Computed values

formula, symmetry, system, method, remark, result, expt.
Be₂GaN₂Cl, P6̄m2, -, PET-OMAD-S+D3(BJ) (machine-learned potential), without LO-TO splitting, highest zone-center phonon frequency 737 cm-1, -
Cd₃S₂Se, P3m1, uniaxially strained by -1% along [0001], HSE06@PBE, -, calculated band gap 1.51 eV, -
ordered Cd₀.₅Zn₀.₅S₀.₇₅Se₀.₂₅, P3m1, +1.5% biaxial strain parallel to (0001), MACE-MPA-0 (machine-learned potential), -, lowest optical phonon at the zone centre (negative if imaginary) 19.52 cm⁻¹, -
ordered Sn₀.₃₇₅Ge₀.₆₂₅, Pm, -, DFT (LDA), -, density of states within about 0.4 eV of the Fermi level 0.094 states/eV per atom, -
wurtzite mercury selenide, P6₃mc, -, PBE+D3(BJ), without LO-TO splitting, highest zone-center phonon frequency 175 cm-1, "HgSe (F-43m): highest zone-centre phonon 133 cm⁻¹ (90 K, Raman scattering)"
Zn₃PAs, Cmme, pressure: 16 GPa, DFT (LDA), -, volume 15.9 Å³/atom, -
Lu₃V₈Ru₃Ga, Pm3̄m, -, DFT-PBE, -, volume 16.4 Å³/atom, -
15R-silicon carbide, -, uniaxially strained by +0.5% along [0001], WC, -, hole mass (harmonic mean over directions) 0.723 m_e, unstrained SiC (phase not stated): hole mass 1 m_e